DFT (PBEsol) gives Mo$_{6}$RhAl (space group No. 200) a volume of 14.9 Å³ per atom.

r2SCAN meta-GGA gives Si$_{2}$GeC (space group No. 115) a volume of 15.1 Å³ per atom.

PET-OMAD-S+D3(BJ) (machine-learned potential) predicts that ZnN$_{6}$ (space group No. 14) (-0.75% uniaxial strain along [010]) has a volume of 13.3 Å³ per atom.

r2SCAN meta-GGA gives W$_{2}$MoC$_{3}$ (space group No. 8) a volume of 10.4 Å³ per atom.

HSE06 hybrid DFT predicts that Ca$_{2}$NbO$_{4}$ (space group No. 139) has a volume of 13.4 Å³ per atom.

AM05 predicts that α-Ti (space group No. 194) has a volume of 16.7 Å³ per atom. When it is measured, the volume is 17.64 Å³/atom (diffraction).

vdW-DF3-opt2 predicts that Sn2ZrS4Te2 (space group P3m1) has a volume of 25.3 Å³ per atom.

BEEF-vdW gives TaWGeSi3 (space group P4mm) a volume of 14.6 Å³ per atom.

vdW-DF-cx gives Mg3Ca (space group P63/mmc) a volume of 26.6 Å³ per atom.

DFT (PBEsol) gives Hf$_{2}$NbAs (space group No. 123) a volume of 18.4 Å³ per atom.

r²SCAN+D3(BJ) predicts that ZnSb$_{2}$Se (space group No. 160) has a volume of 28.6 Å³ per atom.

bond-order (force field) gives Cd$_{2}$TeSe (space group No. 115) a volume of 30.6 Å³ per atom.